Formula	Symmetry	observed	Method	Result
Na2NiH5	P4/mmm	-	r2SCAN	K_0 33 GPa
CoC4H2O4·3H2O	P-1	volume 9.49 Å³/atom (167 K, diffraction)	r2SCAN+U+rVV10	cell volume per atom 9.1 A^3/atom